First-principles data

## tetragonal ErFe₂Si₂ (space group I4/mmm), ε_biax = +2% in the (001) plane
PBEsol results
atomic volume: 14.6 A^3/atom

## tetragonal Tl₂CdSnTe₄ (space group I-42m)
PET-OMAD-S (machine-learned potential) results
atomic volume: 40.6 A^3/atom

## monoclinic ScAlPAs (space group Cm)
PET-OMat-S (machine-learned potential) results
atomic volume: 24.7 A^3/atom

## Cs2Li3I5 (space group C2/m), at 8 GPa
r2SCAN results
atomic volume: 29.1 A^3/atom

## La2Pd2PBiO2 (space group P4mm), at 5 GPa
PET-OMAD-S (machine-learned potential) results
atomic volume: 17.9 A^3/atom

## tetragonal TiCuZn (space group P4mm)
PET-OMat-S (machine-learned potential) results
atomic volume: 14.4 A^3/atom

## rhombohedral Cs₂Pb₂O₃ (space group R-3m)
r2SCAN0 results
atomic volume: 26.8 A^3/atom

## Ta (space group Pm-3n)
r2SCAN-L results
atomic volume: 18.6 A^3/atom
measured: Ta (P-421m): volume 18.44 Å³/atom (295 K, diffraction)